When LiCuO (space group Cmcm) is calculated with PBE0, the calculated band gap is 2.83 eV. We ran GGA-PBE on Zr₃Si₃N₈ (space group Imm2) and found that its calculated band gap is 0.98 eV. When Ba₂ScBiO₆ (space group Amm2) (lattice fixed to that of Ba₂ScTaO₆) is calculated with SCAN, the calculated band gap is 0.00 eV. When CdMnTe₂ (space group P3m1) is calculated with HSE (remark: not the ground state), the calculated band gap is 1.56 eV. In experiments on CdMnTe2 (alloy, F-43m), the band gap is 2.1 eV (293 K, optical absorption edge).